DFT results

Calculations on orthorhombic WMo3Te8 [Pmm2] (+2% biaxial strain in the (010) plane, other dimensions held) with HSE06@PBE yield a calculated bandgap of 1.03 eV.
With r2SCAN, we obtain for monoclinic ScGa3O6 [Cm] (+2% biaxial strain in the (001) plane) a strain energy per atom of 4.265 meV per atom and a mean in-plane stress (negative in compression) of 3.646 GPa.
Calculations on cubic AcH2 (actinium dihydride) [Fm-3m] (-2.25% uniaxial strain along [111], other dimensions held) with r2SCAN (remark: without LO-TO splitting) yield a highest-frequency Γ mode without LO–TO splitting of 973 cm^-1.
Calculations on a 2D slab of VSnS4 (+0.75% biaxial strain in its plane) with LDA yield a work function of 6.07 eV.
With PBEsol, we obtain for tetragonal barium titanate (+0.5% uniaxial strain along [001]) an a of 3.963 Å, a lattice parameter c of 4.090 Å, a density of 6.027 g/cc, an average nearest-neighbor distance of 2.087 Å, a shortest bond length from Ba to its first coordination sphere of 2.789 Å and a longest Ba bond length in the first coordination shell of 2.907 Å. Measurements on unstrained BaTiO3 (P4mm) find a = 3.99 Å and a density of 6.02 g/cm³ (300 K).
Calculations on orthorhombic W5GeSi9 [Fmm2] with LDA yield a density of states within about 0.4 eV of the Fermi energy of 0.152 states/eV per atom.
Calculations on hexagonal InTe (indium monotelluride) [P63/mmc] with PBE+D3(BJ) yield an arithmetic mean of the Voigt and Reuss shear moduli of 13.58 GPa, an E_VRH of 34.26 GPa, a c11 of 52.12 GPa, a c12 of 16.87 GPa and a c13 of 11.01 GPa.
With PBE+D3(BJ), we obtain for rhombohedral MgAl [R-3m] (+1.5% uniaxial strain along [1-100], other dimensions held) a calculated bandgap of 0.00 eV. Experimentally, unstrained MgAl (phase not stated) has a band gap of 0 eV (metallic, no gap).
With PBE, we obtain for cubic SnO2 (tin dioxide) [Fd-3m] a volume per atom of 29.4 Å^3/atom. In the lab, SnO2 (P42/mnm) shows a volume of 11.91 Å³/atom (diffraction).
Calculations on trigonal InGa3Se4 [P3m1] with LDA yield an electron band mass of 0.09 m₀.
Calculations on orthorhombic HfZrTiN3 [Imm2] (-2% biaxial strain in the (001) plane) with PBE yield an a of 3.103 Å, a b lattice parameter of 4.390 Å, a lattice parameter c of 9.643 Å, a density of 9.091 g/cc, an average nearest-neighbor distance of 2.191 Å and a shortest bond length from Zr to its first coordination sphere of 2.195 Å.
With r2SCAN, we obtain for rutile MgF2 [P42/mnm] a volume per atom of 10.8 Å^3/atom. In the lab, it shows a volume of 10.73 Å³/atom (diffraction).